Simulation summary

HSE06 run on Ir8Li3MgGe4 (I4/mmm) finished: volume = 13.2 Å³ per atom
PET-OMat-S (machine-learned potential) run on CeAu2Si2 (I4/mmm) finished: volume = 19.4 Å³ per atom [measured: volume 18.89 Å³/atom (diffraction)]
PBEsol run on Sc3Hf2ZrRu3Ir3 (Imm2), (010) plane strained biaxially by -0.75% finished: volume = 16.3 Å³ per atom
r2SCAN+rVV10 run on Nb4ZrFe5 (P4/mmm), at 6 gigapascals finished: volume = 14.3 Å³ per atom
PBEsol run on Ca2LuRuO6 (P4/mmm) finished: volume = 13.1 Å³ per atom
PBEsol run on AuCdSb (P213) finished: volume = 23.9 Å³ per atom
PBEsol run on CrB-type zirconium monosilicide, uniaxially strained by -2% along [001] finished: volume = 17.1 Å³ per atom [measured: unstrained ZrSi (Cmcm): volume 17.49 Å³/atom (diffraction)]
Stillinger-Weber (force field) run on CdHg2ZnTe4 (I-4), (001) plane strained biaxially by -0.8% finished: volume = 32.1 Å³ per atom
SevenNet-l3i5 (machine-learned potential) run on ThSeF2 (Pmmn) finished: volume = 17.6 Å³ per atom
PET-OMat-S (machine-learned potential) run on Zn6Hg2S6TeSe (Imm2), (001) plane strained biaxially by +0.8% finished: volume = 23.5 Å³ per atom
TM run on WTi2O6 (P-31m) finished: volume = 10.6 Å³ per atom
PBEsol run on WMoC (Pca21), uniaxially strained by +1.6% along [001] finished: volume = 12.3 Å³ per atom